Compound & Symmetry & System & Theory & Result & measured \\
\hline
tetragonal Pb$_2$HfTiO$_6$ & P4/mmm & at 6 GPa & r2SCAN & lattice constant a 4.013 Å; cell parameter along the c axis 7.943 Å; density 9.563 g/cm3; mean nearest-neighbour distance 2.124 Å; shortest Ti–neighbor distance in the first coordination shell 1.897 Å; first-shell Ti bond distance (max.) 2.007 Å & - \\
tetragonal InGa$_2$Bi$_3$ & I$\bar{4}$m2 & +3% biaxial strain in the (001) plane & PBE & lattice constant a 4.792 Å; cell parameter along the c axis 19.14 Å; density 6.658 g/cm3; mean nearest-neighbour distance 2.859 Å; shortest In–neighbor distance in the first coordination shell 2.958 Å; first-shell In bond distance (max.) 2.958 Å & - \\
trigonal TiSi$_3$C$_4$ & P3m1 & at 1.5 GPa & PBEsol & lattice constant a 3.113 Å; cell parameter along the c axis 20.68 Å; density 3.448 g/cm3; mean nearest-neighbour distance 1.904 Å; shortest Ti–neighbor distance in the first coordination shell 1.958 Å; first-shell Ti bond distance (max.) 2.067 Å & - \\
HfSe2 & P-3m1 & at 2 GPa & PBE+D3(BJ) & lattice constant a 3.675 Å; cell parameter along the c axis 5.901 Å; density 8.094 g/cm3; mean nearest-neighbour distance 2.655 Å; minimum pair distance r$_{min}$ around Hf sites 2.655 Å & HfSe2 (CdI2 type, P-3m1) at ambient pressure: a = 3.748 Å; HfSe2 (P-3m1) at ambient pressure: density 7.46 g/cm³ \\
Ba2Ti2Se3Te3 & P-6m2 & at 2 GPa & PBE & lattice constant a 7.282 Å; cell parameter along the c axis 6.169 Å; density 5.805 g/cm3; mean nearest-neighbour distance 2.837 Å; mean distance d$_{avg}$ of the 7 nearest atoms from the Ti site 2.691 Å & - \\
Sc4Al3N7 & R-3m & +1% biaxial strain in the (0001) plane & r2SCAN & lattice constant a 3.088 Å; cell parameter along the c axis 52.12 Å; density 4.152 g/cm3; mean nearest-neighbour distance 2.156 Å; shortest Al–neighbor distance in the first coordination shell 2.105 Å; first-shell Al bond distance (max.) 2.125 Å & - \\
monoclinic SiGe$_3$O$_8$ & C2 & - & PBEsol & lattice constant a 7.066 Å; lattice parameter b 7.058 Å; cell parameter along the c axis 7.091 Å; density 3.511 g/cm3; mean nearest-neighbour distance 1.700 Å; ∠(a, c) of the conventional cell 90.05 deg & - \\
TaWSe$_4$ & - & two-dimensional structure & PBE & lattice constant a 3.403 Å; lattice parameter b 5.899 Å; mean nearest-neighbour distance 2.566 Å; distance between the outermost atomic planes 3.392 Å & - \\
VSn2 & Fddd & - & PBEsol & lattice constant a 5.445 Å; lattice parameter b 9.354 Å; cell parameter along the c axis 18.51 Å; density 8.126 g/cm3; mean nearest-neighbour distance 2.755 Å; shortest Sn–neighbor distance in the first coordination shell 2.759 Å & a = 5.485, b = 9.488, c = 18.667 Å (diffraction, on the paper's own axes) \\
tetragonal K$_2$CaH$_2$Br$_2$ & P4/mmm & - & PBE+D3(BJ) & lattice constant a 4.506 Å; cell parameter along the c axis 9.670 Å; density 2.368 g/cm3; mean nearest-neighbour distance 2.688 Å & - \\
orthorhombic HfTiSe$_4$ & Cmmm & +3% uniaxial strain along [100] & r2SCAN & lattice constant a 9.099 Å; lattice parameter b 8.946 Å; cell parameter along the c axis 3.664 Å; density 6.037 g/cm3; mean nearest-neighbour distance 2.560 Å; shortest Hf–neighbor distance in the first coordination shell 2.587 Å & - \\
B6N5P & R3 & - & PBEsol & lattice constant a 4.618 Å; cell parameter along the c axis 13.26 Å; density 3.376 g/cm3; mean nearest-neighbour distance 1.610 Å; shortest P–neighbor distance in the first coordination shell 1.818 Å; first-shell P bond distance (max.) 1.821 Å & - \\
monoclinic Zr$_4$Ti$_3$N$_7$ & C2/m & - & PBEsol & lattice constant a 13.66 Å; lattice parameter b 3.116 Å; cell parameter along the c axis 7.650 Å; density 6.673 g/cm3; mean nearest-neighbour distance 2.165 Å; ∠(a, c) of the conventional cell 112.1 deg & - \\
trigonal Si$_5$C$_3$Ge$_2$ & P3m1 & - & PBEsol & lattice constant a 3.063 Å; cell parameter along the c axis 16.69 Å; density 3.940 g/cm3; mean nearest-neighbour distance 2.091 Å & - \\
monoclinic Sn$_7$Si & Cm & - & r2SCAN & lattice constant a 16.85 Å; lattice parameter b 4.527 Å; cell parameter along the c axis 7.847 Å; density 5.380 g/cm3; mean nearest-neighbour distance 2.728 Å; ∠(a, c) of the conventional cell 117.6 deg & - \\
orthorhombic Ta$_5$NbC$_6$ & Pmmm & - & PBE & lattice constant a 3.163 Å; lattice parameter b 4.483 Å; cell parameter along the c axis 9.509 Å; density 13.18 g/cm3; mean nearest-neighbour distance 2.234 Å; shortest C–neighbor distance in the first coordination shell 2.229 Å & - \\